L10 ZrHg (P4/mmm): theory against experiment

Volume
- calculated, LDA: 19.9 Å³/atom
- calculated, GGA-PBEsol: 20.47 Å³/atom
- experiment: 20.65 Å³/atom (diffraction)